Computed values

GGA-PBEsol run on triphylite (lithium iron(II) phosphate) finished: lattice parameter along the a axis = 10.220 angstrom, lattice parameter b = 5.969 angstrom, c = 4.673 angstrom [lab value: a = 10.336, b = 6.007, c = 4.695 Å (powder X-ray diffraction, on the paper's own axes)]
GGA-PBE run on rock-salt barium monotelluride finished: lattice parameter along the a axis = 7.066 angstrom [lab value: a = 6.99 Å (rock-salt, 298 K)]
LDA run on ZnCo2O4 (space group Fd-3m) finished: lattice parameter along the a axis = 7.950 angstrom [lab value: a = 8.124 Å (spinel)]
BLYP run on Ba4Ru3O10 (space group Cmce) finished: lattice parameter along the a axis = 5.906 angstrom, lattice parameter b = 13.472 angstrom, c = 13.475 angstrom [lab value: a = 5.776, b = 13.271, c = 13.083 Å (single crystal, 295 K, single-crystal X-ray diffraction, on the paper's own axes)]